DFT results

Measurements on unstrained CoPt (P4/mmm) find a saturation moment per atom of 1.2 μB (magnetization). At the SCAN level, cubic CoPt (space group Pm3̄m, no. 221) (with the lattice vectors of CoTi) shows a net magnetization of 1.2 μ_B/atom.
According to DFT-PBEsol, Li2GeWSe6 (space group R3) has a formation energy per atom of -0.4 eV/atom.
At the DFT (LDA) level, rhombohedral ScIn₂GaO₆ (space group R3, no. 146) (-3.6% (0001) biaxial strain, out-of-plane dimension fixed) shows a strain-induced change in total energy of 50.15 meV atom⁻¹ and a mean in-plane normal stress in the tension-positive convention of -21.16 GPa.
According to rVV10, tetragonal InGa₂P₃ (space group I4̄m2, no. 119) (under uniaxial strain of -2.4% in the [100] direction) has a conduction-band effective mass of 0.09 m_0.
According to DFT-PBE, orthorhombic TiMo (space group Cmmm, no. 65) has a volume of 16 Å^3/atom.
Experiment gives CoAs2 (P21/c) a volume of 15.42 Å³/atom (diffraction). According to DFT-PBE, orthorhombic CoAs₂ (space group Pnnm, no. 58) has a volume of 16 Å^3/atom.
Experiment gives unstrained ZnSiO3 (ilmenite, R-3) a density of 5.253 g/cm³ (X-ray density, powder X-ray diffraction). At the DFT-PBE level, orthorhombic ZnSiO₃ (space group Imm2, no. 44) (under uniaxial strain of -1% in the [010] direction) shows a unit cell dimension a of 2.780 Å, a b-axis lattice constant of 10.91 Å, a unit-cell edge length c of 5.934 Å, a ρ of 5.220 g/cc, a mean nearest-neighbour distance of 1.848 Å and a shortest Zn–neighbor distance in the first coordination shell of 2.004 Å.
According to WC, CuCdZn2O4 (space group Amm2) has a DOS within ~0.2 eV of E_F of 0.541 states/eV per atom and a largest on-site spin moment of 0.000 Bohr magnetons.